DFT results

Compound, Space group, System, Theory, Remark, Calculated min. direct gap [eV], observed
CaO4W, I4_1/a, -, HSE06+D3, -, 5.80, -
P2S8Zn3, P-4n2, on the r2SCAN structure, LC-ωPBE, -, 8.65, band gap = 3.12 eV (optical)
O6RbTe2Y, Pnma, on the r2SCAN structure, PBE0, -, 5.03, -
KSb5S8, Pc, -, LAK, it relaxed far from the starting structure, 2.00, optical gap = 1.82 eV (crystalline)